CsGa2P5O16 (Pc): calculated and measured properties

Volume: calculated: DFT (r2SCAN) 13.64 Å³/atom | measured: 13.57 Å³/atom (diffraction)